TiO2 (P3221), -1.2% biaxial strain in the (11-20) plane
functional: GFN1-xTB (tight binding)
theoretical minimum vertical band gap: 3.228 eV
expt.: unstrained TiO2 (anatase, I41/amd): smallest direct gap 3.98 eV (experiment quoted from earlier work)